Calculated properties

Crystal  Symmetry  Case  Theory  Remark  Result  measured
Zr2Nb3N5  R-3m  at 4.5 GPa  DFT-LDA  doubtful  DOS within ~0.2 eV of E_F 0.452 states/eV per atom  -
θ-Ga2Cu  -  +1.5% equibiaxial strain in (001)  DFT (PBEsol)  -  calculated band-gap energy 0.00 eV  -
rhombohedral Sb2SSeTe  R3m, No. 160  -0.75% equibiaxial strain in (0001)  PET-MAD-S 1.6+D3(BJ) (machine-learned potential)  -  volume per atom 27.6 A^3/atom  -
monoclinic SnZn2GeN4  Pc, No. 7  uniaxial strain ∥ [001]: +1.5%  DFT (PBE)  -  lattice constant a 5.386 Å; length of lattice vector b 6.636 Å; cell parameter along the c axis 5.785 Å; crystallographic density D_x 6.074 g/cm^3; mean distance to the closest neighbouring atom 1.972 Å; minimum first-shell distance around N 1.883 Å  -
cubic potassium metaborate  Fd-3m, No. 227  -  PET-OMat-S (machine-learned potential)  without LO-TO splitting  highest optical phonon frequency at Γ 1028 cm^-1  -
zinc-blende HgSe  F-43m  -  PBE+D3(BJ)  -  lattice constant a 6.173 Å; crystallographic density D_x 7.895 g/cm^3; mean distance to the closest neighbouring atom 2.673 Å; minimum nearest-neighbour distance for Hg 2.673 Å  a = 6.084 Å (cubic), density = 8.39 g/cm³ (tiemannite)
YAl2InN4  I-4m2  -  DFT (PBEsol)  without LO-TO splitting  highest optical phonon frequency at Γ 667 cm^-1  -
NbPCl  P-6m2  -  vdW-DF-C09  -  volume per atom 18.6 A^3/atom  -
HgZnSTe  P3m1  at 4.5 GPa  SevenNet-0 (machine-learned potential)  -  lowest zone-center optical phonon frequency (negative if imaginary) 22.92 cm^-1  -
orthorhombic ordered Cs0.75Li0.25Ge  Pnma, No. 62  -  optB86b-vdW  doubtful: it includes the strain energy of another functional's geometry  formation enthalpy -0.34 eV per atom  -
MgCd3Te4  P3m1  +3% uniaxial strain along [11-20], other dimensions held  DFT (PBE)  -  strain energy 4.815 meV per atom; longitudinal stress in uniaxial tension (+) or compression (−) 1.527 GPa  -
cubic cobalt ferrite  Fd-3m, No. 227  -2% equibiaxial strain in (001)  PBE+U  -  maximum site-projected spin moment 4.331 Bohr magnetons  -
trigonal ZnIr2Si2  P-3m1, No. 164  -  DFT (PBE)  -  DOS within ~0.2 eV of E_F 0.316 states/eV per atom  -
orthorhombic Ni5PtMn2  Cmmm, No. 65  uniaxial strain ∥ [100]: +2%  PET-OMat-S (machine-learned potential)  -  strain energy 2.182 meV per atom; longitudinal stress in uniaxial tension (+) or compression (−) 2.997 GPa  -
hexagonal indium monotelluride  P63/mmc, No. 194  -  PBE+D3(BJ)  -  θ_D^el 202.1 K  InTe (I4/mcm): Debye temperature = 169 K (single crystal, calorimetric, T^3 term of the specific heat)
monoclinic SnNbS2Se2  P2/m, No. 10  -1.6% equibiaxial strain in (100)  PBE+D3(BJ)  -  maximum first-shell Sn–neighbour separation r_max 2.724 Å; strain component in the direction normal to (100) 1.169 %  -
tetragonal NbTiC2  P4/mmm, No. 123  -  DFT (PBE)  -  crystallographic density D_x 6.370 g/cm^3; mean distance to the closest neighbouring atom 2.199 Å; lattice constant a 3.125 Å; cell parameter along the c axis 4.398 Å; mean bond length between the Ti site and its 6 nearest neighbours 2.206 Å  -
trigonal niobium subcarbide  P-3m1, No. 164  -  DFT (PBEsol)  -  DOS within ~0.2 eV of E_F 0.471 states/eV per atom  -
cubic AlAgK2Cl6  Fm-3m, No. 225  +0.8% equibiaxial strain in (001)  GLLB-SC  doubtful  direction-averaged hole mass m_h (harmonic mean) 1.058 m₀  -
monoclinic ordered SnS1.25Se0.75  Pm, No. 6  ordered Pm structure with 46% unlike-atom pairs  HSEsol  -  calculated lowest direct bandgap 1.542 eV  SnS1.25Se0.75 (alloy, P-3m1): optical gap = 1.71 eV (300 K, piezoreflectance)
PbSc2B2S7  R32  -  MACE-MPA-0 (machine-learned potential)  without LO-TO splitting  highest optical phonon frequency at Γ 771 cm^-1  -
ordered W0.5Mo0.5Se2  -  2D slab, biaxially strained in plane by -0.5%  GLLB-SC  -  calculated lowest direct bandgap 2.211 eV  -
rhombohedral AlGaAsSb  R3m, No. 160  at 1 GPa  PBE0@PBE  -  calculated lowest direct bandgap 1.543 eV  -
SnBi2Sb2Te7  P3m1  +2.4% biaxial strain in the (0001) plane  PBE0@PBE  doubtful: the step to a band edge, which was taken from another method's bands, may not hold here  calculated lowest direct bandgap 0.638 eV  -
hexagonal ZnLiC12  P6/mmm, No. 191  +1.6% equibiaxial strain in (11-20)  DFT (PBEsol)  -  DOS within ~0.4 eV of E_F 0.135 states/eV per atom  -
tetragonal Sc2O2Se  I-4m2, No. 119  -  HSEsol  -  calculated band-gap energy 1.81 eV  -
tetragonal FeMnLi2O4  I-4m2, No. 119  uniaxial strain ∥ [110]: +1%  DFT (PBE)  -  lattice constant a 4.095 Å; cell parameter along the c axis 8.593 Å; crystallographic density D_x 4.348 g/cm^3; mean distance to the closest neighbouring atom 2.008 Å; minimum first-shell distance around Li 2.049 Å; maximum first-shell Li–neighbour separation r_max 2.226 Å  -
HfZr3S8  Pmm2  -  DFT (PBEsol)  -  electron effective mass 0.24 m₀  -
tetragonal In8IrLa2  P4/mmm, No. 123  +1.2% equibiaxial strain in (001)  DFT (PBEsol)  -  volume per atom 24.7 A^3/atom  unstrained In8IrLa2 (P4/mmm): volume = 24.79 Å³/atom (293 K, diffraction)
rhombohedral AlInPSb  R3m, No. 160  -  DFT-LDA  -  volume per atom 26.4 A^3/atom  -
Hg2TeS  P4/mmm  on the lattice of Pb2TeS  DFT (PBE)  -  calculated band-gap energy 0.00 eV  -
monoclinic V4CrCs2O13  Cm, No. 8  -  r2SCAN meta-GGA  -  net spin moment 0.10 Bohr magnetons per atom  -